First-principles data

Within DFT (PBEsol), Ni2GeSi (space group P21/m) (-1% biaxial strain in the (001) plane) is found to have a density of states within about 0.2 eV of the Fermi level of 0.279 states/eV per atom, an energy relative to the unstrained cell of 2.342 meV/atom and a mean in-plane stress, positive in tension of -2.936 GPa.

Within HSE06 hybrid DFT, PdPt2SbTe (space group P21/m) (remark: doubtful: the cells may differ in a second way, such as a distortion that only some of them made, so their differences needn't come from the stated change) is found to have a density of states within about 0.2 eV of the Fermi level of 0.317 states/eV per atom.

Ba₄Mg₃Al intermetallic (space group P4/mmm, tetragonal) was studied in r2SCAN meta-GGA, where its density of states within about 0.2 eV of the Fermi level equals 0.813 states/eV per atom, its shear modulus (Hill average) equals 12.44 GPa, its Young's modulus (Hill average) equals 30.42 GPa, its elastic constant C11 equals 27.44 GPa, its elastic constant C12 equals 13.11 GPa and its elastic constant C13 equals 14.45 GPa.

IrCu₂Al₃ intermetallic (space group P3̄m1, trigonal) was studied in MVS, where its density of states within about 0.2 eV of the Fermi level equals 0.247 states/eV per atom.

Within DFT (PBEsol), Nb3V (space group Cmcm) (-3% uniaxial strain along [001], other dimensions held) is found to have a density of states within about 0.2 eV of the Fermi level of 1.447 states/eV per atom, an energy relative to the unstrained cell of 14.02 meV/atom and a uniaxial stress, positive in tension of -8.681 GPa.

Y₅AuIn₄ intermetallic (space group P4/mmm, tetragonal) was studied in DFT (PBEsol), where its density of states within about 0.2 eV of the Fermi level equals 0.671 states/eV per atom.

Within optB88-vdW, MgHfTe2 (space group P63/mmc) is found to have a density of states within about 0.2 eV of the Fermi level of 0.043 states/eV per atom.

PbSnBi₂ intermetallic (space group Fm3̄m, cubic) was studied in HSE06 hybrid DFT, where its density of states within about 0.2 eV of the Fermi level equals 0.644 states/eV per atom and its mean Fermi velocity equals 10.58 10⁵ m/s.

Within HSE06+D3(BJ), TiAsTe₄ (space group P2/m, monoclinic) is found to have a density of states within about 0.2 eV of the Fermi level of 0.330 states/eV per atom.

Within r2SCAN meta-GGA, L10 CoPt (+1% strain applied along the [001] axis) is found to have a density of states within about 0.2 eV of the Fermi level of 0.740 states/eV per atom, a mean Fermi velocity of 4.607 10⁵ m/s, a spin polarisation near the Fermi level of -59.07 %, a largest spin moment on one atom of 2.165 μB, an energy relative to the unstrained cell of 0.999 meV/atom and a uniaxial stress, positive in tension of 2.435 GPa. Experimentally, CoPt (P4/mmm) has an ordered moment of 1.7 μB (for Co, on a powder).

TiWSe4 (space group P2/m) (on the lattice of HfWSe4) was studied in SG4, where its density of states within about 0.2 eV of the Fermi level equals 0.676 states/eV per atom.

La3Al2In4 (space group C2/m) was studied in SG4, where its density of states within about 0.2 eV of the Fermi level equals 0.466 states/eV per atom.